compound & space group & case & method & remark & result & experiment \\
\hline
vacancy-ordered double perovskite Cs$_2$SnI$_6$ & - & (110) surface plane & r²SCAN+rVV10 & - & surface energy γ 0.17 J/m² & - \\
Ca2Al2SiO7 & P21 & - & r²SCAN & - & volume per atom 12.4 A^3/atom & Ca2Al2SiO7 (P-421m): volume 12.57 Å³/atom (diffraction) \\
K$_5$AgPb$_3$I$_{12}$ & P2/m, No. 10 & - & HSEsol & - & formation enthalpy -1.09 eV per atom & - \\
2H-VS$_2$ & P6$_3$/mmc, No. 194 & - & r²SCAN & - & shear modulus 22 GPa; elastic modulus 56 GPa & - \\
Zr$_6$GeTa$_2$O$_{18}$ & C2/c, No. 15 & - & HSE06 & - & theoretical VBM–CBM gap 3.51 eV & - \\
CaBi2O6 & P-31m & - & r²SCAN & - & volume per atom 14.7 A^3/atom & - \\
Ta2Ge2C & P63/mmc & - & r²SCAN & - & formation enthalpy -0.31 eV per atom & - \\
LiAl7O2N6 & Pmc21 & - & r²SCAN & - & formation enthalpy -1.96 eV per atom & - \\
GaTi$_{14}$Sn$_4$RuO$_{40}$ & P$\bar{1}$, No. 2 & - & r²SCAN & - & formation enthalpy -2.82 eV per atom & - \\
RbBaHf$_6$N$_9$ & C2, No. 5 & - & r²SCAN & - & formation enthalpy -1.72 eV per atom & - \\
Cs$_2$Cu$_2$MgI$_6$ & P2$_1$/m, No. 11 & (10$\bar{1}$) surface plane & r²SCAN+rVV10 & - & surface energy γ 0.16 J/m² & - \\
La$_2$GaAlO$_6$ & R$\bar{3}$, No. 148 & - & r²SCAN & - & volume per atom 11.4 A^3/atom & - \\
AgGa$_2$O$_3$(OH) & Pmn2$_1$, No. 31 & - & r²SCAN & - & bulk modulus K 137 GPa & - \\
BaBiO3 & P-1 & - & PBEsol & - & theoretical VBM–CBM gap 2.14 eV & - \\
Mn$_8$CoNiPt$_6$ & Cmmm, No. 65 & - & r²SCAN & - & bulk modulus K 169 GPa & - \\
SrMoN$_2$ & P6$_3$/mmc, No. 194 & (11$\bar{2}$1) surface plane & r²SCAN & - & surface energy γ 0.95 J/m² & - \\
chalcopyrite In$_{0.5}$Al$_{0.5}$As & - & - & r²SCAN & - & calculated density 4.77 g/cm^3; energy relative to the most stable decomposition products 2 meV/atom; energy of cohesion 3.43 eV per atom & - \\
MgGaAlSnN$_4$ & I$\bar{4}$, No. 82 & - & r²SCAN & - & total magnetic moment per atom 0.00 Bohr magnetons per atom & - \\
Th$_2$MoN$_3$ & Immm, No. 71 & - & r²SCAN & the magnetic order is undecided & total magnetic moment per atom 0.00 Bohr magnetons per atom & - \\
Ba6ScAl4IrO15 & Pc & (100) surface & r²SCAN & perhaps lowered by a distortion & surface energy γ 1.07 J/m² & - \\
KBiTe$_2$ & Fd$\bar{3}$m, No. 227 & - & r²SCAN+rVV10 & - & calculated density 5.80 g/cm^3; energy relative to the most stable decomposition products 19 meV/atom; energy of cohesion 2.83 eV per atom & - \\
Cs$_5$SbO$_5$ & Pna2$_1$, No. 33 & - & r²SCAN & - & formation enthalpy -1.53 eV per atom & - \\
Li$_2$Sr(O$_2$)$_2$ & C2/m, No. 12 & - & HSE06 & - & total magnetic moment per atom 0.00 Bohr magnetons per atom & - \\
CdAl2B3 & P-3m1 & - & r²SCAN & - & bulk modulus K 97 GPa & - \\